Calculated properties

Na4O(O2) in C2/m by DFT (PBE) => magnetic moment 0.00 μB per atom
Li3TiV3O8 in R-3m by r2SCAN+U (remark: the magnetic order is undecided) => largest atomic moment 1.50 μB, magnetisation 0.16 T, lead of parallel spins over the best other order -26 meV per magnetic atom
Rb2Nb2F11 in I4/mmm by DFT (r2SCAN) => formation energy -3.28 eV per atom
CaPm2Al2O7 in I4/mmm by hybrid DFT (HSE06) (remark: 4f levels left out) => calculated band gap 4.73 eV
GdO(OH) (gadolinium oxyhydroxide) in Pnma by DFT (r2SCAN) => largest atomic moment 6.88 μB, magnetisation 0.00 T, lead of parallel spins over the best other order -1 meV per magnetic atom
LiFeF4 in P21/c by DFT (r2SCAN) => magnetic moment 0.00 μB per atom
EuBi2O4I in P4/mmm by DFT (PBE) => volume 19.4 Å³ per atom; vs measured: volume 18.52 Å³/atom (diffraction)
La4Y3Pd3 in P6_3mc by DFT (PBE) => density 6.42 g/cm³, energy above competing phases 28 meV/atom, cohesive energy 4.58 eV/atom, states at Fermi level 1.62 per eV per atom